First-principles data

Q: What does DFT-HSE06 give for RhPdAs (space group P4/nmm, no. 129) (-0.8% axial strain in the [100] direction)?
A: The volume is 15 Å3/atom.

Task: estimate the RPA@r²SCAN result for Nb4Au3 (space group P6/mmm, no. 191).
Answer: enthalpy of formation 0.0 eV per atom

Task: estimate the DFT-HSE06 result for RuRhNiCu (space group Cmm2, no. 35).
Answer: enthalpy of formation 0.3 eV per atom

Task: estimate the AK13 result for LiHg2TlTe4 (space group C2, no. 5).
Answer: computed band gap Eg 0.7 eV

Q: What does MACE-MPA-0 (machine-learned potential) give for TaV2Ti2Si10 (space group I4/mmm, no. 139)?
A: The elastic modulus C44 is 130.3 GPa and the ν_VRH is 0.279.

Task: estimate the PET-MAD-S 1.6+D3(BJ) (machine-learned potential) result for Na2PdBr6 (space group R-3, no. 148).
Answer: enthalpy of formation -1.2 eV per atom

Task: estimate the DFT-HSE06 result for TiRhCo2 (space group P4/mmm, no. 123).
Answer: computed band gap Eg 0.0 eV

Task: estimate the DD-PBE0 result for C26H18Se2 (space group P-1, no. 2) (at p = 1 GPa).
Answer: computed band gap Eg 3.4 eV

Task: estimate the DFT-r2SCAN result for SrLaGa8 (space group C2/m).
Answer: volume 21 Å3/atom

Q: What does TM give for calcium oxide (CaO) (+1.2% axial strain in the [110] direction)?
A: The volume is 14 Å3/atom.
As measured, unstrained CaO (Fm-3m) has a volume of 13.91 Å³/atom (diffraction).

Q: What does DFT-r2SCAN give for FeAg2 (space group Pnma, no. 62) (at the lattice parameters of FePd2)?
A: The density of states within about 0.4 eV of the Fermi energy is 0.570 states/eV per atom, the DOS spin polarization near EF is -50.20 % and the maximum local spin moment is 2.935 μB.

Task: estimate the DFT-r2SCAN result for Mg2In3MnS8 (space group R-3m) (at 1 GPa).
Answer: volume 21 Å3/atom